Simulation summary

At the HSE06@PBE level, SnSi5C6 in Cm, no. 8 (uniaxially strained by +0.75% along [001]) shows a theoretical smallest direct gap of 3.289 eV. According to HSE06@PBE, paraelectric LiTaO3 has a theoretical smallest direct gap of 5.350 eV. Measurements on LiTaO3 (R3c) find a smallest direct gap of 4.9 eV (298 K). At the HSE06@PBE level, KAgBr2 in P-3m1, no. 164 (under biaxial strain of +1.5% in the (0001) plane, other dimensions fixed) shows a theoretical smallest direct gap of 3.642 eV. According to DFT (PBE), SrCaTi2O6 in Cmcm, no. 63 (+1% (001) biaxial strain) has a theoretical smallest direct gap of 2.034 eV. At the DFT-LDA level, CdSn3O4 in P4mm shows a theoretical smallest direct gap of 1.301 eV. According to GW (G₀W₀@PBE), WSSe in P-3m1, no. 164 (remark: doubtful) has a theoretical smallest direct gap of 2.398 eV. In experiments on WSSe (alloy, P63/mmc), the optical gap is 1.77 eV (1 layer, micro-photoluminescence peak). According to HSE06@PBE, CaSnCl4 in P4/nmm (at 3 GPa) has a theoretical smallest direct gap of 4.075 eV. At the hybrid DFT (HSE06) level, Al2PSb in R3m (-1.5% biaxial strain in the (10-10) plane, other dimensions held) shows a theoretical smallest direct gap of 1.129 eV. According to hybrid DFT (HSE06), ordered Hg0.25Zn0.75O in P3m1, no. 156 has a theoretical smallest direct gap of 0.762 eV. According to HSE06@PBE, Tl2SnSe3 in P-1 (on the lattice of K2SnSe3) has a theoretical smallest direct gap of 1.749 eV. In the lab, unstrained Tl2SnSe3 (Pnma) shows a band gap of 1.3 eV. According to GW (G₀W₀@PBE), zinc-blende GaAs (-1.2% (110) biaxial strain) has a theoretical smallest direct gap of 1.031 eV. Measurements on unstrained GaAs (sphalerite, F-43m) find a band gap of 1.42 eV (298 K). According to hybrid DFT (HSE06), HfGeSi2O8 in I-4m2, no. 119 has a theoretical smallest direct gap of 3.247 eV. At the DFT (PBE) level, Al2O3 in R3m, no. 160 (uniaxial [11-20] strain of +1.5%, laterally clamped) shows a theoretical smallest direct gap of 3.849 eV. In the lab, unstrained Al2O3 (R-3c) shows a band gap of 8.8 eV. According to PBEsol+D3(BJ), InTe in P6_3/mmc, no. 194 has a theoretical smallest direct gap of 0.384 eV. When InTe (P63/mmc) is measured, the band gap is 1.8 eV (film, 2 layers, scanning tunnelling spectroscopy). At the hybrid DFT (HSE06) level, a sheet of PbO (-0.5% biaxial strain in its plane) shows a theoretical smallest direct gap of 3.440 eV. At the GW (G₀W₀@PBE) level, AgCu3O2 in R-3m, no. 166 shows a theoretical smallest direct gap of 1.478 eV. At the GW (G₀W₀@PBE) level, cubic CdF2 (+2% (111) biaxial strain) shows a theoretical smallest direct gap of 5.973 eV. In experiments on unstrained CdF2 (Fm-3m), the smallest direct gap is 8.4 eV. At the PBEsol0 level, zinc-blende CdSe in F-43m, no. 216 (+1.5% (111) biaxial strain) shows a theoretical smallest direct gap of 1.674 eV. In experiments on unstrained CdSe (zincblende, F-43m), the band gap is 1.7 eV (300 K). According to HSE06@PBE, LuGaAl2O6 in R3, no. 146 has a theoretical smallest direct gap of 5.849 eV. At the PW91 level, Ba2LaSbO6 in C2/m, no. 12 (at 6 gigapascals) shows a theoretical smallest direct gap of 3.563 eV. According to GW (G₀W₀@PBE), MgZnO2 in R-3m (+1.2% uniaxial strain along [0001]) has a theoretical smallest direct gap of 4.474 eV. Experimentally, MgZnO2 (alloy, P63mc) has a band gap of 4.5 eV (film). At the DFT (PBE) level, ScNbO4 in P-4m2, no. 115 (at 6 gigapascals) shows a theoretical smallest direct gap of 2.280 eV. In experiments on ScNbO4 (monoclinic wolframite-type, P2/c) at ambient pressure, the band gap is 4.8 eV (powder, UV-vis diffuse reflectance). At the PBE0@PBE level, TlTaS3 in Pnma, no. 62 (uniaxially strained by +2.25% along [100]) shows a theoretical smallest direct gap of 2.024 eV. Experiment gives unstrained TlTaS3 (chain structure of edge-sharing double octahedra, Pnma) a band gap of 0.78 eV (powder, optical measurement). At the DFT (PBEsol) level, spinel CdIn2S4 shows a theoretical smallest direct gap of 1.295 eV. When CdIn2S4 (Fd-3m) is measured, the smallest direct gap is 2.62 eV (spinel, 300 K, allowed transition, optical). According to HSE03, In5PAs2Sb2 in Cm, no. 8 (under biaxial strain of -3.6% in the (010) plane, other dimensions fixed) has a theoretical smallest direct gap of 0.650 eV. According to DFT (PBE), a free-standing 2D crystal of ZrTi2SnS8 (+4% equibiaxial in-plane strain) has a theoretical smallest direct gap of 0.800 eV. At the hybrid DFT (HSE06) level, h-BN in P63/mmc (+3% uniaxial strain along [0001]) shows a theoretical smallest direct gap of 4.997 eV. As measured, BN (hexagonal (layered), P63/mmc) has a smallest direct gap of 6.42 eV (film, 300 K, photocurrent excitation spectroscopy). At the HSEsol level, ordered Cd0.5Zn0.5O in R-3m, no. 166 (at 12 gigapascals) shows a theoretical smallest direct gap of 1.792 eV. According to PBEsol+SOC, 2H-SnS2 in P-3m1, no. 164 has a theoretical smallest direct gap of 1.590 eV. When it is measured, the smallest direct gap is 2.88 eV (CdI2 type, single crystal, forbidden direct transitions, optical absorption). At the hybrid DFT (HSE06) level, Cu2MgHfO4 in P-3m1, no. 164 (remark: doubtful: the step to a band edge, which was taken from another method's bands, may not hold here) shows a theoretical smallest direct gap of 0.647 eV. At the HSE06@PBE level, K3TeF in Pm-3m, no. 221 (-1.2% (001) biaxial strain) shows a theoretical smallest direct gap of 3.440 eV. At the hybrid DFT (HSE06) level, Pb2TiSnO6 in Pmm2, no. 25 (+1.5% (001) biaxial strain) shows a theoretical smallest direct gap of 3.363 eV.